formula & space group & case & functional & remark & result & observed \\
\hline
θ-TaN & #187 & - & r2SCAN & - & DOS within ~0.2 eV of EF 0.027 states/eV per atom & - \\
Fe2CoNi & #123 & - & LDA & - & V/N 10.0 Å^3/atom & - \\
TiMo2 & Fmmm & (010) surface, 11.4 Å film & PBE & - & γ_surf 2.40 J m⁻² & - \\
B20 MnSi (001) surface & #198 & 9.0 Å slab & RPBE & - & DOS within ~0.2 eV of EF 0.564 states/eV per atom; electron spin polarization in an energy window around EF -26.35 %; largest single-site spin moment (m_max) 2.917 μB & - \\
AuCu3-type LaSn3 & - & Sb substituting for Sn (SbSn), sublattice concentration 1/24 & AM05 & - & DOS within ~0.4 eV of EF 0.572 states/eV per atom & - \\
Cu2GaBS4 & #82 & - & PBEsol & - & a-axis lattice constant 5.094 Å; unit cell dimension c 9.834 Å; mass density 4.372 g/cm³; average nearest-neighbour interatomic distance 2.064 Å; minimum atomic pair distance r_min 1.938 Å & - \\
LaCu2 (11-20) surface & #191 & 8.5 Å slab & PBEsol & - & DOS within ~0.2 eV of EF 0.852 states/eV per atom & - \\
Hf2Ti2C3N & #166 & - & LDA & doubtful: it includes the strain energy of another functional's geometry & formation energy from the elements -1.36 eV/atom & - \\
2H-SiC (11-20) surface & - & H-terminated 10.8 Å slab & PBE & - & calculated lowest direct bandgap 2.784 eV & bulk SiC (cubic, F-43m): smallest direct gap 6.0 eV (300 K) \\
Al2SiO5 (001) surface & #63 & 13.6 Å slab & PBE & - & E_vac − E_CBM 2.80 eV & - \\
CdHgZn3S5 & #160 & - & SevenNet-0 (machine-learned potential) & - & bulk modulus K 61 GPa & - \\
Cs2O & #166 & - & PBE & - & V/N 39.3 Å^3/atom & volume 33.10 Å³/atom (diffraction) \\
BiYO2Te & #107 & neutral Bi vacancy (VBi), 25-atom supercell, referenced to the pure elements & r²SCAN+D3(BJ)-ATM & - & E_form 3.27 eV & - \\
thortveitite-type Cd2V2O7 (110) surface & - & 5.5 Å slab & PBE & - & γ_surf 0.37 J m⁻² & - \\
W2MoSi6 & #21 & - & PBE0 & - & calculated bandgap energy 0.93 eV & - \\
InGa3Se3S & P3m1 & Al substituting for Ga (next to 1 Ga and 3 S), 1 in 12 & HSE06@PBE & - & calculated widest DOS gap near the Fermi level EF 1.462 eV; calculated occupied-unoccupied gap 1.462 eV & - \\
HgTe & F-43m & (110) surface, 11.5 Å film & PBE & - & calculated lowest direct bandgap 0.436 eV & bulk HgTe (F-43m): band gap 0.0 eV (300 K) \\
beta-quartz BeF2 & - & Au substituting for Be (AuBe), sublattice concentration 1/9 & HSE06@PBE & doubtful & calculated widest DOS gap near the Fermi level EF 2.934 eV & - \\
SrFe2As2 (101) surface & #139 & 11.3 Å slab & PBE & doubtful & DOS within ~0.2 eV of EF 0.620 states/eV per atom; electron spin polarization in an energy window around EF -13.71 %; largest single-site spin moment (m_max) 2.072 μB & - \\
Zr2TiN3 & #139 & neutral Zr vacancy (VZr), 30-atom supercell, referenced to the pure elements & PBE & - & E_form 2.77 eV & - \\
GaAlO3 & #155 & neutral Ga vacancy (VGa), 40-atom supercell, referenced to the pure elements & PBE+D3 & doubtful: it includes the strain energy of another functional's geometry & E_form 8.59 eV & - \\
ZrGeTe4 (110) surface & #36 & 7.7 Å slab & PBE & - & ionization potential 4.73 eV & - \\
SnPt2Se6 & #148 & neutral Se-on-Sn antisite defect (SeSn), 36-atom host supercell & r2SCAN & - & DOS within ~0.4 eV of EF 0.164 states/eV per atom & - \\
MgGeTi2O6 & R3 & neutral Mg vacancy, 40-atom cell & r2SCAN & - & calculated widest DOS gap near the Fermi level EF 1.501 eV; calculated occupied-unoccupied gap 1.494 eV & - \\
K4TaBiSb2O12 & I4/mmm & - & SevenNet-l3i5 (machine-learned potential) & - & formation energy from the elements -1.69 eV/atom & - \\
Pb4SnSe2Te3 & #8 & neutral interstitial He (He_{i}), 30-atom supercell, referenced to the pure elements & PET-OMAD-S (machine-learned potential) & - & E_form 0.79 eV & - \\
NiBr2 & - & Te substituting for Br in a sheet, 1 in 24 & r²SCAN+rVV10 & - & substitution energy E_sub 2.31 eV & - \\
β-Ga2O3 (110) surface & #12 & 12.0 Å slab & MACE-MPA-0 (machine-learned potential) & doubtful: the cells may differ in a second way, such as a distortion that only some of them made, so their differences needn't come from the stated change & γ_surf 1.36 J m⁻² & - \\
InGaS2 & #31 & - & rev-vdW-DF2 & doubtful: it includes the strain energy of another functional's geometry & formation energy from the elements -0.68 eV/atom & - \\
gamma-CuI & F-43m & - & WC & - & bulk modulus K 53 GPa & bulk modulus 36.6 GPa (powder, high-pressure neutron diffraction) \\
W3MoS4Se4 & P-6m2 & - & PBE+D3(BJ) & - & calculated widest DOS gap near the Fermi level EF 0.544 eV; calculated occupied-unoccupied gap 0.544 eV & - \\
Al2PSb (11-20) surface & #156 & 8.2 Å slab & PBEsol & - & ionization potential 5.16 eV & - \\